| Compound | Space group | System | experiment | Theory | Remark | Volume [Å^3/atom] |
|---|---|---|---|---|---|---|
| YAu$_2$Mg$_2$ | I4/mmm | - | - | MS-B86bl | - | 21.6 |
| HfZr$_2$Se$_3$Te$_3$ | P3m1 | at 1.5 GPa | - | rVV10 | - | 27.4 |
| ordered Ca$_2$Mg$_{0.5}$Zn$_{0.5}$PAs | Cm | - | - | optB88-vdW | - | 23.9 |
| ordered Mo$_{0.5}$W$_{0.5}$Se$_{1.75}$S$_{0.25}$ | Cm | -1.5% uniaxial strain along [001] | - | GFN1-xTB (tight binding) | doubtful: it relaxed to a cell whose proportions differ from the given one's by over 8% | 18.8 |
| HfBe$_2$ | P6/mmm | - | - | PET-OMat-S (machine-learned potential) | - | 13.1 |
| Ru$_2$Al$_3$ | I4/mmm | -4.5% biaxial strain in the (110) plane | - | revTPSS | - | 12.6 |
| calcium titanate (CaTiO$_3$) | R3c | - | CaTiO3 (Pnma): volume = 11.18 Å³/atom (diffraction) | MACE-MPA-0 (machine-learned potential) | - | 11.7 |
| PbBiO$_2$F | P2$_1$/m | - | - | DFT-HSE06 | - | 18.4 |
| Al$_4$NP$_2$As | R3m | - | - | DFT-r2SCAN | - | 18.4 |
| KZrF$_5$ | Immm | -1.5% biaxial strain in the (001) plane | unstrained KZrF5 (P-1): volume = 13.64 Å³/atom (293 K, diffraction) | DFT (LDA) | - | 18.0 |
| WMoC2 | Amm2 | - | - | PET-OMat-S (machine-learned potential) | - | 10.5 |
| FrAu$_2$CuSe$_2$ | C2/m | -1% uniaxial strain along [010] | - | r2SCAN+D3(BJ)-ATM+SOC | - | 30.9 |